Calculated properties

Cu2CaO3 [Pmmn] (+1.5% [100] uniaxial strain) was studied in r2SCAN, where its lattice parameter a equals 4.135 Å, its cell length b equals 9.978 Å, its cell length c equals 3.559 Å, its volumetric mass density equals 4.867 g/cm³, its average nearest-neighbour interatomic distance equals 1.923 Å and its shortest Cu–neighbor distance in the first coordination shell equals 1.850 Å. In experiments on Cu2CaO3 (Pmmn), a = 9.946, b = 4.079, c = 3.46 Å (on the paper's own axes).
CH4N2Se [P-42_1m] (+3% isotropic strain within the (001) plane) was studied in HSE06+D3, where its lattice parameter a equals 6.431 Å, its cell length c equals 5.730 Å, its volumetric mass density equals 1.724 g/cm³, its average nearest-neighbour interatomic distance equals 1.159 Å, its shortest Se–neighbor distance in the first coordination shell equals 1.861 Å and its longest Se–neighbour distance in the first coordination sphere equals 1.861 Å.
Within r2SCAN, Zr5AlC2 [P-6m2] is found to have a lattice parameter a of 3.304 Å, a cell length c of 15.32 Å, a volumetric mass density of 5.814 g/cm³ and an average nearest-neighbour interatomic distance of 2.515 Å.
B2PAs [R3m] was studied in PBEsol, where its lattice parameter a equals 3.288 Å, its cell length c equals 16.11 Å, its volumetric mass density equals 4.210 g/cm³, its average nearest-neighbour interatomic distance equals 1.981 Å, its shortest As–neighbor distance in the first coordination shell equals 2.031 Å and its longest As–neighbour distance in the first coordination sphere equals 2.078 Å.
Ru3Cr [Pmmn] was studied in PBEsol, where its lattice parameter a equals 4.192 Å, its cell length b equals 5.324 Å, its cell length c equals 4.610 Å, its volumetric mass density equals 11.46 g/cm³ and its average nearest-neighbour interatomic distance equals 2.583 Å.
Within HSE06+D3, PtHf3Se8 [P1] (-2% isotropic strain within the (001) plane) is found to have a lattice parameter a of 7.189 Å, a cell length b of 7.208 Å, a cell length c of 11.69 Å, a volumetric mass density of 7.869 g/cm³, an average nearest-neighbour interatomic distance of 2.571 Å and a shortest Se–neighbor distance in the first coordination shell of 2.509 Å.
Mn6B2Si [Immm] (-1.6% isotropic strain within the (100) plane) was studied in r2SCAN, where its lattice parameter a equals 6.731 Å, its cell length b equals 6.650 Å, its cell length c equals 7.380 Å, its volumetric mass density equals 7.627 g/cm³, its average nearest-neighbour interatomic distance equals 2.048 Å and its shortest Mn–neighbor distance in the first coordination shell equals 2.021 Å.
Within r2SCAN, TaWS5 [C2/c] (at 1.5 GPa) is found to have a lattice parameter a of 10.07 Å, a cell length b of 7.370 Å, a cell length c of 8.657 Å, a volumetric mass density of 5.894 g/cm³, an average nearest-neighbour interatomic distance of 2.324 Å and a shortest S–neighbor distance in the first coordination shell of 2.307 Å.
Ba4AsS3 [Pm-3m] (+3.6% isotropic strain within the (111) plane) was studied in r2SCAN, where its lattice parameter a equals 6.568 Å, its volumetric mass density equals 4.237 g/cm³, its average nearest-neighbour interatomic distance equals 3.284 Å, its shortest Ba–neighbor distance in the first coordination shell equals 3.284 Å, its longest Ba–neighbour distance in the first coordination sphere equals 3.284 Å and its strain component in the direction normal to (111) equals -3.559 %.
Within PBEsol, diiron silicide (Fe2Si) [P-3m1] is found to have a lattice parameter a of 3.885 Å, a cell length c of 4.777 Å, a volumetric mass density of 7.435 g/cm³ and an average nearest-neighbour interatomic distance of 2.360 Å. Experimentally, Fe2Si (P-3m1) has a = 4.052 Å (hexagonal). Experimentally, Fe2Si (phase not stated) has a density of 7 g/cm³.
Within r2SCAN, post-perovskite ferric oxide [Cmcm] (+2.4% isotropic strain within the (010) plane) is found to have a lattice parameter a of 2.901 Å, a cell length b of 9.252 Å, a cell length c of 7.380 Å, a volumetric mass density of 5.354 g/cm³, an average nearest-neighbour interatomic distance of 2.011 Å and a shortest O–neighbor distance in the first coordination shell of 2.002 Å. In the lab, unstrained Fe2O3 (hematite, R-3c) shows a density of 5.26 g/cm³ (specific gravity).
Within r2SCAN+D3(BJ), W2S3Se [Cm] (+1.2% isotropic strain within the (100) plane) is found to have a lattice parameter a of 12.65 Å, a cell length b of 3.241 Å, a cell length c of 5.609 Å, a volumetric mass density of 7.922 g/cm³, an average nearest-neighbour interatomic distance of 2.432 Å and a shortest W–neighbor distance in the first coordination shell of 2.406 Å.
Within rVV10, C17H22B10 [P-1] (remark: doubtful) is found to have a lattice parameter a of 6.754 Å and a cell length c of 12.59 Å. In the lab, it shows a = 6.971, b = 11.76, c = 12.98 Å (single crystal, 293 K, single-crystal X-ray diffraction, on the paper's own axes).
SnCd3Pb2S6 [P3m1] was studied in PBEsol, where its lattice parameter a equals 3.975 Å, its cell length c equals 19.50 Å, its volumetric mass density equals 6.611 g/cm³ and its average nearest-neighbour interatomic distance equals 2.796 Å.
CrSn2Te2F2 [P-4m2] (+4.5% isotropic strain within the (001) plane) was studied in r2SCAN (remark: not the ground state), where its lattice parameter a equals 4.245 Å, its cell length c equals 9.349 Å, its volumetric mass density equals 5.742 g/cm³, its average nearest-neighbour interatomic distance equals 2.625 Å, its shortest Sn–neighbor distance in the first coordination shell equals 2.534 Å and its longest Sn–neighbour distance in the first coordination sphere equals 2.534 Å.
SnSb2Te4 [R-3m] (at 3 GPa) was studied in r2SCAN+rVV10, where its lattice parameter a equals 4.269 Å, its cell length c equals 40.56 Å, its volumetric mass density equals 6.792 g/cm³, its average nearest-neighbour interatomic distance equals 3.023 Å, its shortest Sn–neighbor distance in the first coordination shell equals 3.084 Å and its longest Sn–neighbour distance in the first coordination sphere equals 3.084 Å. In the lab, SnSb2Te4 (R-3m) at ambient pressure shows a = 4.298, c = 41.43 Å (powder, synchrotron X-ray diffraction). In the lab, SnSb2Te4 (trigonal, R-3m) at ambient pressure shows a density of 6.493 g/cm³ (calculated from lattice parameters).
AsP [C2/m] was studied in PBEsol, where its lattice parameter a equals 6.719 Å, its cell length b equals 3.627 Å, its cell length c equals 6.300 Å, its volumetric mass density equals 4.818 g/cm³, its average nearest-neighbour interatomic distance equals 2.359 Å and its β (conventional cell) equals 108.1 deg.
Within r2SCAN+rVV10, PdS6Br2 [P-1] (-0.5% [001] uniaxial strain) is found to have a lattice parameter a of 4.273 Å, a cell length b of 7.244 Å, a cell length c of 7.661 Å, a volumetric mass density of 3.589 g/cm³, an average nearest-neighbour interatomic distance of 2.177 Å and a shortest S–neighbor distance in the first coordination shell of 2.041 Å.
Cd2Pb3S3Te2 [R3m] was studied in HSE06, where its lattice parameter a equals 4.241 Å, its cell length c equals 51.78 Å, its volumetric mass density equals 7.397 g/cm³, its average nearest-neighbour interatomic distance equals 2.938 Å, its shortest Te–neighbor distance in the first coordination shell equals 2.999 Å and its longest Te–neighbour distance in the first coordination sphere equals 3.214 Å.
Y4S3O4 [Amm2] was studied in HSE06, where its lattice parameter a equals 8.136 Å, its cell length b equals 3.763 Å, its cell length c equals 12.06 Å, its volumetric mass density equals 4.641 g/cm³, its average nearest-neighbour interatomic distance equals 2.262 Å and its shortest Y–neighbor distance in the first coordination shell equals 2.186 Å.
Within PBEsol, Ni5Sc [P6/mmm] is found to have a lattice parameter a of 4.676 Å, a cell length c of 3.905 Å, a volumetric mass density of 7.601 g/cm³, an average nearest-neighbour interatomic distance of 2.410 Å, a shortest Ni–neighbor distance in the first coordination shell of 2.338 Å and a longest Ni–neighbour distance in the first coordination sphere of 2.374 Å. Experimentally, it has a = 4.69, c = 3.887 Å (diffraction).
phosphorus trifluoride (PF3) [P6_3] (under 4 GPa) was studied in rev-vdW-DF2, where its lattice parameter a equals 5.299 Å, its cell length c equals 4.428 Å, its volumetric mass density equals 2.713 g/cm³, its average nearest-neighbour interatomic distance equals 1.610 Å, its shortest P–neighbor distance in the first coordination shell equals 1.610 Å and its longest P–neighbour distance in the first coordination sphere equals 1.610 Å.
Within r2SCAN, LuLaMgO4 [Aem2] is found to have a lattice parameter a of 5.567 Å, a cell length b of 5.415 Å, a cell length c of 11.91 Å, a volumetric mass density of 7.441 g/cm³ and an average nearest-neighbour interatomic distance of 2.075 Å.
Within rev-vdW-DF2, V2Mo2STe7 [P3m1] is found to have a lattice parameter a of 3.507 Å, a cell length c of 27.24 Å, a volumetric mass density of 6.978 g/cm³, an average nearest-neighbour interatomic distance of 2.661 Å, a shortest Mo–neighbor distance in the first coordination shell of 2.724 Å and a longest Mo–neighbour distance in the first coordination sphere of 2.728 Å.
Within rVV10, ReVMo2S8 [Imm2] is found to have a lattice parameter a of 3.187 Å, a cell length b of 24.75 Å, a cell length c of 5.529 Å, a volumetric mass density of 5.221 g/cm³ and an average nearest-neighbour interatomic distance of 2.406 Å.
CrTe2 [Pnnm] (+1% biaxial strain in the (001) plane) was studied in PBEsol (remark: not the ground state), where its lattice parameter a equals 5.591 Å, its cell length b equals 6.580 Å, its cell length c equals 3.814 Å, its volumetric mass density equals 7.271 g/cm³, its average nearest-neighbour interatomic distance equals 2.644 Å and its shortest Cr–neighbor distance in the first coordination shell equals 2.644 Å.
Within r2SCAN, MgSnSe2 [P4/nmm] is found to have a lattice parameter a of 4.129 Å, a cell length c of 22.93 Å, a volumetric mass density of 5.113 g/cm³ and an average nearest-neighbour interatomic distance of 2.726 Å.
SnHgAgLiS3Te [P1] was studied in r2SCAN, where its lattice parameter a equals 5.879 Å, its cell length b equals 5.893 Å, its cell length c equals 7.223 Å, its volumetric mass density equals 5.292 g/cm³ and its average nearest-neighbour interatomic distance equals 2.500 Å.
YCoZn4 [F-43m] (at 10 GPa) was studied in r2SCAN, where its lattice parameter a equals 6.964 Å, its volumetric mass density equals 8.050 g/cm³, its average nearest-neighbour interatomic distance equals 2.586 Å, its shortest Co–neighbor distance in the first coordination shell equals 2.884 Å, its longest Co–neighbour distance in the first coordination sphere equals 3.016 Å and its volume change equals -7.432 %.
Within r2SCAN, SbSO [I4/mmm] (under 6 GPa) is found to have a lattice parameter a of 3.760 Å, a cell length c of 13.81 Å, a volumetric mass density of 5.777 g/cm³, an average nearest-neighbour interatomic distance of 2.172 Å, a shortest Sb–neighbor distance in the first coordination shell of 2.247 Å and a longest Sb–neighbour distance in the first coordination sphere of 2.247 Å.
Within r2SCAN, Ni3LuSi2 [P6/mmm] is found to have a lattice parameter a of 5.079 Å, a cell length c of 3.586 Å, a volumetric mass density of 8.442 g/cm³, an average nearest-neighbour interatomic distance of 2.419 Å, a shortest Lu–neighbor distance in the first coordination shell of 2.932 Å and a longest Lu–neighbour distance in the first coordination sphere of 3.109 Å.
Within r2SCAN, Sc4PtNi2Ga [R-3m] is found to have a lattice parameter a of 4.567 Å, a cell length c of 22.54 Å, a volumetric mass density of 6.877 g/cm³ and an average nearest-neighbour interatomic distance of 2.763 Å.